Calculated properties

## dirubidium selenide in Pnma
r²SCAN results
volume: 39.0 Å³/atom
expt.: Rb2Se (Fm-3m): volume = 42.97 Å³/atom (diffraction)

## Cu₄BaSe₃ in Cmcm
r²SCAN results
magnetic moment: 0.00 μB/atom

## Bi₂GaAu₃ in P3m1
r²SCAN results
calculated band gap: 0.00 eV

## PbAu₂Th in Fm-3m
r²SCAN results
coherence length without defects in r2SCAN: 2967 nm
London penetration depth without defects: 46 nm
product of λ and the phonons' mean square energy in r2SCAN: 24 meV²
logarithmic mean energy of the phonons that couple in r2SCAN: 5.7 meV

## In₂Sr in Imma
phonons alone in r2SCAN, at 300 K results
mean free path of electrons at 300 K in r2SCAN: 9.9 nm

## CaIn6Ge2 in P4/mmm, no spin
r²SCAN results
density: 6.32 g/cm³
cohesive energy: 2.80 eV/atom
states at Fermi level: 0.441 per eV per atom

## ZnCaN in P4/nmm
r²SCAN results
remark: the magnetic order is undecided
largest atomic moment: 0.11 μB
magnetisation: 0.04 T
size of the spin polarisation at Fermi level: 25 %
lead of parallel spins over the best other order: 1 meV per magnetic atom

## PdGeS3 in Pmma
a calculation of effective masses (r2SCAN on HSE06+D3's structure, without spin-orbit coupling) results
hole mass in the lightest direction: 0.37 mₑ
hole mass in the heaviest direction: 1.90 mₑ
holes' distance to the next band at their edge: 0.61 eV
electrons' least distance to the next band, among the states near their edge: 0.66 eV
holes' least distance to the next band, among the states near their edge: 0.45 eV
distance from the electrons' edge to the other spin's: 0.00 eV

## sodium tantalum oxide in R3m
r²SCAN results
electronic permittivity: 4.57
lowest optical vibration: 36 cm⁻¹
highest vibration at Γ, with the longitudinal shift: 876 cm⁻¹
frequency of Na in step with its own copies: 121 cm⁻¹

## NiSiSe in Pca2₁
r²SCAN results
formation energy: -0.33 eV/atom

## Li2Hg2AlP3 in Imm2
r²SCAN results
hole mass in the heaviest direction: 1.96 mₑ
holes' distance to the next band at their edge: 0.18 eV
electrons' least distance to the next band, among the states near their edge: 1.26 eV
holes' least distance to the next band, among the states near their edge: 0.11 eV
mean mass of the heavier carrier: 0.29 mₑ

## monoclinic TaBiBa₂O₆
r²SCAN results
formation energy: -2.77 eV/atom

## ZnBr₂O₄ in I-42d
r²SCAN results
static dielectric constant: 6.8

## Zr₃La₂O₉ in P-3c1
r²SCAN results
volume: 14.7 Å³/atom

## CeLiNSe in P4/nmm
r2SCAN+D4 results
formation energy: -1.75 eV/atom

## Ba2CeZrO6 in C2/m
r²SCAN results
electronic permittivity by r2SCAN: 4.75

## PdSrH₂ in P4/mbm
r²SCAN results
phonon-limited resistivity at 300 K along the best direction in r2SCAN: 14.83 μΩ cm
ratio of the highest to the lowest resistivity by direction in r2SCAN: 2.97
phonon-limited resistivity at 77 K by Ziman's formula in r2SCAN: 4.70 μΩ cm
rise of the phonon-limited resistivity with temperature at 300 K in r2SCAN: 0.445 % per K
Drude lifetime of the electrons at 300 K in r2SCAN: 23.2 fs
plasma energy in r2SCAN: 2.82 eV

## molybdenum oxide tetrafluoride in P2₁
r2SCAN+D4 results
density: 3.73 g/cm³
energy above competing phases: -39 meV/atom

## h-boron nitride in P6₃/mmc
r2SCAN, of the electrons alone results
birefringence: 0.472
refractive index: 1.959
expt.: size of the birefringence = 0.9 (hexagonal layered (hBN), single crystal, at 250 nm, optically negative, imaging spectroscopic ellipsometry), refractive index = 1.952 (3-coordinated, at 589 nm, mean over crystal directions)

## MgRb₂GeCl₆ in R-3
r²SCAN results
electronic permittivity: 3.25

## LaCaNSe in R3m
r2SCAN, of the electrons alone, at long wavelengths results
refractive index: 2.571
birefringence: 0.106

## GaK₃Br₄ in Pm-3m
r2SCAN+rVV10 results
density: 3.13 g/cm³
energy above competing phases: 67 meV/atom
cohesive energy: 3.06 eV/atom

## AlLiNa₄S₄ in I222
HSE06 results
magnetic moment: 0.00 μB/atom

## NiGaSi in F-43m
PBEsol results
resistivity at 300 K: 7.3 μΩ cm